crystal & space group & system & method & result & experiment \\
\hline
scheelite-type HfSiO4 & I41/a & -1.2% biaxial strain in the (110) plane & OFR2 & V/N 9.5 A^3/atom & unstrained HfSiO4 (I41/amd): volume = 10.73 Å³/atom (diffraction) \\
Mo₂Si₃Ti & Amm2, #38 & +1.5% uniaxial deformation along [010], cell otherwise fixed & r2SCAN & N(E) within ~0.2 eV of E_F 0.141 states/eV per atom; ΔE vs. the undeformed cell 3.559 meV/atom; σ (uniaxial, tension positive) 5.208 GPa & - \\